Computed values

Compound & Symmetry & Method & Mean atomic volume [Å³/atom] & lab value \\
\hline
calcium carbide (CaC₂) & I4/mmm & r²SCAN+rVV10 & 15.7 & CaC2 (P-1): volume = 16.32 Å³/atom (diffraction) \\
B2 ScAg & Pm3̄m & SCAN & 19.5 & volume = 19.86 Å³/atom (diffraction) \\